{"formula": "orthorhombic HfSn2GeO8", "sg": "#71", "xc": "GGA-PBE", "remark": "doubtful: it includes the strain energy of another functional's geometry", "ΔHf [eV per atom]": -2.06}
{"formula": "monoclinic In2GaB3Al2P8", "sg": "#6", "xc": "GGA-PBEsol", "ΔHf [eV per atom]": -0.14}
{"formula": "orthorhombic ordered Sn0.5Si0.5O2", "sg": "#20", "xc": "GGA-PBE", "remark": "doubtful: it includes the strain energy of another functional's geometry", "ΔHf [eV per atom]": -1.99}
{"formula": "roquesite (copper indium sulfide)", "xc": "GGA-PBE", "ΔHf [eV per atom]": -0.50, "measured": "formation enthalpy = -222 kJ/mol, or -0.574 eV per atom (give or take 0.034, from 902 to 1,110 K, by Knudsen-cell mass spectrometry)"}
{"formula": "trigonal Ga2AlAs3", "sg": "#156", "xc": "SCAN", "remark": "doubtful: it includes the strain energy of another functional's geometry", "ΔHf [eV per atom]": -0.44}
{"formula": "rhombohedral ordered In0.8Al0.2P", "sg": "#160", "xc": "LAK", "remark": "doubtful: it includes the strain energy of another functional's geometry", "ΔHf [eV per atom]": -0.49}
{"formula": "orthorhombic Mo2WO9", "sg": "#65", "xc": "GGA-PBEsol", "ΔHf [eV per atom]": -1.99}
{"formula": "trigonal CrAsBr", "sg": "#156", "xc": "rev-vdW-DF2", "ΔHf [eV per atom]": -0.22}
{"formula": "t-barium tetrafluorostannate", "case": "sheet, thickness 1 layer", "xc": "r²SCAN+D3(BJ)", "ΔHf [eV per atom]": -3.36}
{"formula": "monoclinic W3S5Te", "sg": "#8", "case": "sheet, thickness 1 layer", "xc": "PET-MAD-S 1.6+D3(BJ) (machine-learned potential)", "ΔHf [eV per atom]": -0.76}
{"formula": "hexagonal BaAgAs", "sg": "#194", "xc": "GGA-PBEsol", "ΔHf [eV per atom]": -0.79}
{"formula": "spinel cadmium aluminate", "xc": "MACE-MPA-0+D3(BJ) (machine-learned potential)", "ΔHf [eV per atom]": -2.64, "measured": "formation enthalpy = -2.838 eV/atom (298 K, Kubaschewski's thermochemical tables)"}
{"formula": "Cd3TeSSe", "sg": "Cm", "xc": "GGA-PBE", "ΔHf [eV per atom]": -0.56}
{"formula": "rhombohedral Hf2TiSe6", "sg": "#148", "case": "sheet, thickness 1 layer", "xc": "PW91", "remark": "doubtful: it includes the strain energy of another functional's geometry", "ΔHf [eV per atom]": -1.27}
{"formula": "hexagonal RhCo", "sg": "#194", "xc": "MACE-MPA-0 (machine-learned potential)", "ΔHf [eV per atom]": 0.06}
{"formula": "hexagonal cesium cadmium bromide", "xc": "SevenNet-l3i5+D3(BJ) (machine-learned potential)", "ΔHf [eV per atom]": -1.49, "measured": "formation enthalpy = -743 kJ/mol (powder, 298.1 K, solution calorimetry)"}
{"formula": "TaSi3C4", "sg": "P3m1", "xc": "PET-OMat-S (machine-learned potential)", "ΔHf [eV per atom]": -0.07}
{"formula": "ZrSn2Se5S", "case": "sheet", "xc": "MACE-MPA-0+D3(BJ) (machine-learned potential)", "ΔHf [eV per atom]": -0.63}
{"formula": "B20 nickel monosilicide", "sg": "#198", "xc": "GGA-PBEsol", "remark": "doubtful: it includes the strain energy of another functional's geometry", "ΔHf [eV per atom]": -0.48, "measured": "NiSi (Pnma): formation enthalpy = -89.6 kJ/mol, or -0.464 eV/atom (298 K)"}
{"formula": "MnP-type nickel germanide", "xc": "GGA-PBE", "remark": "doubtful: it includes the strain energy of another functional's geometry", "ΔHf [eV per atom]": -0.30}
{"formula": "Ge5Si9", "sg": "R3m", "xc": "GGA-PBEsol", "ΔHf [eV per atom]": 0.01}
{"formula": "orthorhombic PtNiSi2", "sg": "#31", "xc": "GGA-PBE", "ΔHf [eV per atom]": -0.56}
{"formula": "monoclinic ordered SnS1.5Se0.5", "sg": "#12", "case": "sheet, thickness 1 layer", "xc": "PET-OMAD-S+D3(BJ) (machine-learned potential)", "ΔHf [eV per atom]": -0.41}
{"formula": "C54-titanium disilicide", "xc": "GGA-PBE", "remark": "doubtful: it includes the strain energy of another functional's geometry", "ΔHf [eV per atom]": -0.55, "measured": "formation enthalpy = -42.9 kcal/mol (298 K)"}
{"formula": "orthorhombic Ba6SiGeI4", "sg": "#43", "xc": "SevenNet-0 (machine-learned potential)", "ΔHf [eV per atom]": -1.30}
{"formula": "cubic ordered Si0.5Sn0.125Ge0.375", "sg": "#215", "xc": "GGA-PBE", "ΔHf [eV per atom]": 0.08}
{"formula": "ZrS2", "sg": "P21/c", "xc": "rev-vdW-DF2", "remark": "doubtful: it includes the strain energy of another functional's geometry", "ΔHf [eV per atom]": -1.68, "measured": "ZrS2 (P-3m1): formation enthalpy = -135.3 kcal/mol (298 K)"}
{"formula": "WTeCrMoO12", "sg": "P4", "xc": "r²SCAN", "remark": "doubtful: it includes the strain energy of another functional's geometry", "ΔHf [eV per atom]": -1.62}
{"formula": "monoclinic SnGe3S5Se3", "sg": "#8", "xc": "SevenNet-l3i5 (machine-learned potential)", "ΔHf [eV per atom]": -0.20}
{"formula": "Al4Ni3Ag", "sg": "R-3m", "xc": "GGA-PBE", "ΔHf [eV per atom]": -0.27}
{"formula": "orthorhombic Cs2Rb3KBr6", "sg": "#65", "xc": "GGA-PBE", "ΔHf [eV per atom]": -1.79}
{"formula": "tetragonal Li2BaGa2", "sg": "#139", "xc": "rSCAN", "remark": "doubtful: it includes the strain energy of another functional's geometry", "ΔHf [eV per atom]": -0.33}